Simulation summary

Compound, Space group, Case, measured, Theory, Remark, Result
NiPt, R-3m, -, "NiPt (disordered, Fm-3m): saturation moment per atom = 0.25 μB (disordered, vibrating sample magnetometer)", WC, -, net spin moment 0.50 μB/atom
chalcopyrite AgGaS2, I-42d, at 4 GPa, -, PBEsol, -, dilatation ΔV/V -4.806 %
As5Ga6Sb, Cm, -, -, PET-OMat-S (machine-learned potential), -, G_Hill 35.13 GPa; Hill Young's modulus E_H 86.70 GPa; ν_VRH 0.234; empirically predicted hardness H_V 5.305 GPa; polycrystalline P-wave velocity 4.455 km/s; transverse sound velocity v_t of the polycrystalline aggregate 2.625 km/s
double perovskite MgO6Pb2Te, Fm-3m, -, -, r²SCAN, -, frequency of the lowest Γ-point optical mode (negative values denote imaginary frequencies) -103.7 cm⁻¹
Ga3Ta, I4/mmm, -, -, PW91, -, DOS within ~0.2 eV of E_F 0.218 states/eV per atom
Ag2Na, Fd-3m, at 2.5 GPa, "Ag2Na (Fd-3m) at ambient pressure: Debye temperature = 233 K (polycrystal, calorimetric, low-temperature heat capacity)", MACE-MPA-0 (machine-learned potential), -, polycrystalline P-wave velocity 3.623 km/s; transverse sound velocity v_t of the polycrystalline aggregate 1.922 km/s; Debye temperature (elastic) 232.5 K
ordered Sn0.75Si0.25, P3m1, under biaxial strain of -1% in the (0001) plane, -, SevenNet-0 (machine-learned potential), -, E_strain 1.213 meV atom⁻¹; mean in-plane stress σ_∥ (positive = tensile) -0.613 GPa
BFeN2, P-6m2, -, -, rVV10, -, length of lattice vector a 2.827 angstrom; density ρ 3.498 g cm⁻³; mean nearest-neighbor separation 1.632 angstrom
GaSe, -, sheet, -, LDA, -, EA 3.87 eV
CdMg6O8Zn, P4/mmm, uniaxial strain ∥ [001]: +1%, -, PBE, -, hole conductivity effective mass (directional harmonic mean) 0.637 mₑ
Ge2SbTa, R3m, -, -, MACE-MPA-0 (machine-learned potential), doubtful: it relaxed to a cell whose proportions differ from the given one's by over 8%, G_Hill 9.29 GPa; Hill Young's modulus E_H 26.44 GPa; c11 80.61 GPa; c12 45.63 GPa; c13 52.07 GPa; c33 58.38 GPa
Al2GaPtRu2, Cmmm, -, -, PBE+SOC, -, density of states at the Fermi level 0.220 states/eV per atom
gamma-NOTa, -, uniaxial strain ∥ [010]: +2.25%, -, PBEsol, -, maximum first-shell N–neighbour separation r_max 2.187 angstrom; mean transverse normal strain -0.646 %
ordered Sn0.375Si0.125Ge0.5, P3m1, -, -, PBE, -, length of lattice vector a 4.260 angstrom; unit cell dimension c 14.19 angstrom; density ρ 5.025 g cm⁻³; mean nearest-neighbor separation 2.573 angstrom; minimum distance from Ge to its nearest neighbors 2.462 angstrom; maximum first-shell Ge–neighbour separation r_max 2.676 angstrom
CCaNSb, R3m, at the lattice parameters of CaCNAs, -, vdW-DF-cx, -, theoretical smallest valence-to-conduction band gap at the same k-point 0.619 eV
1T-Se2Sn, P-3m1, at 2 GPa, Se2Sn (P-3m1) at ambient pressure: band gap = 1.02 eV, GW (G0W0@PBE), -, theoretical band gap 0.56 eV
Cu2GaO4Sc, P-3m1, under biaxial strain of -1.5% in the (0001) plane, -, PBEsol, -, volume per atom 11.5 Å3/atom
CdCl2, -, 2D form, -, PBE, without LO-TO splitting, highest phonon wavenumber at q = 0 (without LO–TO splitting) 223 cm⁻¹
Cd2SSe, R-3m, -, -, PBEsol, -, formation energy from the elements -0.50 eV per atom
NbMn, Cmmm, -, -, PBEsol, -, density ρ 8.758 g cm⁻³; mean nearest-neighbor separation 2.550 angstrom; length of lattice vector a 3.108 angstrom; lattice parameter b 4.461 angstrom; mean bond length between the Nb site and its 14 nearest neighbours 2.809 angstrom
WReS3Te, P3m1, -, -, rev-vdW-DF2, -, formation energy from the elements -0.52 eV per atom
NiSi2Ti, P4/mmm, "+2.4% uniaxial deformation along [001], cell otherwise fixed", -, PET-MAD-S 1.6 (machine-learned potential), -, E_strain 6.147 meV atom⁻¹; applied uniaxial stress (σ > 0 for tension) 6.538 GPa
CdClSbSi, P3m1, -, -, LDA, -, formation energy from the elements 0.00 eV per atom
SeSnTe, P-3m1, -, -, PBE+rVV10L, -, formation energy from the elements -0.14 eV per atom
C1b MnPtSn, -, "+2% biaxial strain parallel to (111), zero out-of-plane strain", -, PBEsol, -, mean nearest-neighbor separation 2.669 angstrom; minimum distance from Mn to its nearest neighbors 2.665 angstrom; maximum first-shell Mn–neighbour separation r_max 2.691 angstrom
NiSi2, Fm-3m, uniaxial strain ∥ [001]: -1%, -, r²SCAN, without LO-TO splitting, highest phonon wavenumber at q = 0 (without LO–TO splitting) 346 cm⁻¹
Co5Pd3, C2/m, uniaxial strain ∥ [010]: -4.5%, -, PBEsol, -, maximum first-shell Pd–neighbour separation r_max 2.677 angstrom; mean transverse normal strain 1.338 %
CaO6SrZr2, Cmmm, -, -, HSE06@PBE, -, theoretical band gap 5.13 eV
Cr2Gd2P5V2, Ibam, -, -, PBE+U, -, formation energy from the elements -0.68 eV per atom
ordered Mg0.4Zn0.6O, Cm, sheared by +4.5% between the [010] and [001] axes, -, PBEsol, -, conduction-band effective mass 0.24 mₑ
CuO2Rh, R-3m, at 6 GPa, -, LDA, -, DOS within ~0.2 eV of E_F 0.946 states/eV per atom
SnGeC2, Cm, +1% biaxial strain in the (001) plane, -, r²SCAN, -, conduction-band effective mass 0.18 mₑ